tetragonal As2CaSi in I-42d / TPSS / volume per atom 24 Å³ per atom
Sr3Ga2SnGe in Imm2 / DFT-HSE06 / volume per atom 29 Å³ per atom
orthorhombic Al3As5B2 in Imm2, biaxially strained by -1.5% in the (100) plane / PET-MAD-S 1.6+D3(BJ) (machine-learned potential) / volume per atom 18 Å³ per atom
trigonal CaGaGeH in P3m1 / DFT-r2SCAN / volume per atom 17 Å³ per atom; vs measured: volume = 17.90 Å³/atom (diffraction)
hexagonal C2GeNb4Si in P-6m2 / DFT-r2SCAN / volume per atom 14 Å³ per atom
monoclinic YSc2In3Te6 (yttrium scandium indium telluride) in C2/m / r²SCAN+SOC / volume per atom 32 Å³ per atom
trigonal CsF6GeLi in P312 / SevenNet-l3i5 (machine-learned potential) / volume per atom 18 Å³ per atom
rhombohedral As4Ga4HgS in R3m / DFT-HSE06 / volume per atom 23 Å³ per atom
trigonal CdMgSSe in P3m1 / DFT-r2SCAN / volume per atom 26 Å³ per atom
cubic CaSn3Se4 (calcium tin selenide) in Pm-3m / DFT-PBEsol / volume per atom 26 Å³ per atom
trigonal lithium hexafluorobismuthate in P312 / DFT-PBEsol / volume per atom 13 Å³ per atom; vs measured: LiBiF6 (R-3): volume = 13.55 Å³/atom (diffraction)
cubic intermetallic NbLiCu4 in F-43m / DFT-PBEsol / volume per atom 13 Å³ per atom
cubic intermetallic ZrPdCu4 in F-43m / EAM (force field) / volume per atom 13 Å³ per atom
tetragonal CaNiRuSi2 (calcium nickel ruthenium silicide) in I-4m2 / MACE-MPA-0 (machine-learned potential) / volume per atom 16 Å³ per atom
K5CuSbAs in R3m / DFT-PBEsol / volume per atom 33 Å³ per atom
monoclinic Ca2In4O3S5 in Cm / DFT-r2SCAN / volume per atom 19 Å³ per atom
cubic intermetallic TaCu3 in Fm-3m / MACE-MPA-0 (machine-learned potential) / volume per atom 13 Å³ per atom
tetragonal Ti4NbC4 (titanium niobium carbide) in I4/m / DFT-HSE06 / volume per atom 11 Å³ per atom
monoclinic AgHg2InS2Se2 in Cm / GAM / volume per atom 30 Å³ per atom
orthorhombic intermetallic Ba2SrNa in Pmmm / PET-MAD-S 1.6 (machine-learned potential) (remark: doubtful: it relaxed to a cell whose proportions differ from the given one's by over 8%) / volume per atom 55 Å³ per atom
orthorhombic intermetallic MgTi2Pt2 in Immm / DFT-r2SCAN / volume per atom 17 Å³ per atom
tetragonal AsBr2Ca3I in P4/mmm / DFT-r2SCAN / volume per atom 31 Å³ per atom
hexagonal GeMoSi in P-62m / DFT-HSE06 / volume per atom 15 Å³ per atom
Ni3Cu2Ga in P2/m / DFT-PBEsol / volume per atom 11 Å³ per atom
Ba2Pd2Ag in C2/m / DFT-r2SCAN / volume per atom 27 Å³ per atom
hexagonal AsNa3Sb2Sr3 in P-62m, P = 1.5 GPa / DFT-r2SCAN / volume per atom 29 Å³ per atom
CsRbCaCl4 in I4mm / rSCAN / volume per atom 35 Å³ per atom
tetragonal AgHg2GaSe4 (silver mercury gallium selenide) in I-42m / CAM-B3LYP / volume per atom 27 Å³ per atom
hexagonal LiCuSe (lithium copper selenide) in P-6m2 / SevenNet-l3i5 (machine-learned potential) / volume per atom 18 Å³ per atom
WSe3 in Im-3 / DFT-HSE06 / volume per atom 22 Å³ per atom
tetragonal Zr4NiSi (zirconium nickel silicide) in I422 / r²SCAN+rVV10 / volume per atom 19 Å³ per atom
SrTa2O6 in P-31m / DFT-PBEsol / volume per atom 14 Å³ per atom; vs measured: SrTa2O6 (Pnma): volume = 13.12 Å³/atom (diffraction)